V2Sn2S6TeSe (space group No. 156) by rVV10 → density 4.482 g/cm³, mean distance to the nearest neighbour 2.544 Å, lattice constant a 3.615 Å, lattice constant c 24.17 Å, mean distance from V to its 3 nearest neighbours 2.397 Å
Mg4CdS5 (space group No. 8) by HSE06@PBE → calculated widest gap near the Fermi level 3.188 eV, calculated gap between filled and empty levels 3.188 eV
NbW2S6 (space group No. 8), 2D slab, N = 2 layers by r2SCAN+D3(BJ) → calculated band gap 0.00 eV
CdGeAs2, (110) thin film, ≈8-Å-thick layer with the outermost As substituted by P, indices in the ordered crystal's lattice basis by PBE+D3 → ionization potential 5.03 eV
vacancy-ordered double perovskite Cs2PtI6 by PBEsol → density 5.650 g/cm³, mean distance to the nearest neighbour 2.968 Å, lattice constant a 11.29 Å, mean distance from Cs to its 12 nearest neighbours 3.992 Å [experimental value: a = 11.37 Å (powder)]
L12 Ni3Fe(111) slab (space group No. 221), 4.0 Å thick layer by PBEsol → work function 5.11 eV
SnHgSeTe (space group No. 6), substitutional arsenic impurity at the selenium site (next to 1 Hg and 5 Sn), 12.5% As doping, -1.6% biaxial strain in the (100) plane ({100} in the parent tetragonal cell) by rVV10 → lattice constant a 4.432 Å, lattice constant b 4.261 Å, lattice constant c 12.33 Å, mean distance from the doped site to its 6 nearest neighbours 2.964 Å, change in volume per atom 0.306 %
LaCo2Ge2(101) slab (space group No. 139), 11.4 Å thick layer by r2SCAN (remark: doubtful: it includes the strain energy of another functional's geometry) → surface energy 1.50 J/m²
Hg4ZnTe5 (space group No. 119) by MACE-MPA-0+D3(BJ) (machine-learned potential) → energy of formation -0.15 eV per atom
alpha-MoB(110) slab, 6.6 Å thick layer by PBEsol → surface energy 3.03 J/m²
B2 CoAl(110) slab, 22.2 Å thick layer by PBE → density of states within about 0.2 eV of the Fermi level 0.490 states/eV per atom
Cd3S2Se(010) slab (space group No. 44), 12.6 Å thick layer by LDA (remark: doubtful: it includes the strain energy of another functional's geometry) → surface energy 0.50 J/m²
CoAg (space group R-3m) by PBEsol → volume 13.7 Å³ per atom
β-tin Si (space group I41/amd), Sb substituting for Si, 1 in 48 by SCAN → density of states within about 0.4 eV of the Fermi level 0.359 states/eV per atom
NaBiZr2O6 (space group No. 12) by PBE → mean distance from Zr to its nearest neighbour 1.883 Å
Bi5SbTe9 (space group No. 8) by PET-MAD-S 1.6+D3(BJ) (machine-learned potential) → volume 34.7 Å³ per atom
1T-HfSe2 (space group No. 164) by HSE06 → calculated band gap 0.93 eV [experimental value: band gap = 1.13 eV (n-type)]
ScVGe2(100) slab (space group No. 31), 3.7 Å thick layer by PBE → surface energy 1.28 J/m²
Ga2AlAs3 (space group No. 44) by LDA → calculated band gap 0.79 eV
BaZn2As2(010) slab (space group No. 62), 4.2 Å thick layer by LDA → mean distance to the nearest neighbour 2.539 Å, distance between the film's outermost nuclei 2.612 Å, shortest distance between two atoms 2.385 Å
B5N3As2 (space group No. 160), neutral nitrogen vacancy (site 3 of 3), pure-element reservoirs, 40-atom supercell by PBEsol → defect formation energy 1.09 eV
Sc2Sb2Se3STe2, 2D slab by PET-MAD-S 1.6 (machine-learned potential) → energy of mixing from ScSbSe2Te and ScSbS2Te as such sheets -20.40 meV/atom
Sn3Ge4Si5 (space group No. 156), neutral silicon vacancy (site 4 of 5), supercell size: 36 atoms by PBEsol → largest spin moment on one atom 0.011 μB
PbSnSSe(11-20) slab (space group No. 160), 8.4 Å thick layer by PBE → ionization potential 4.43 eV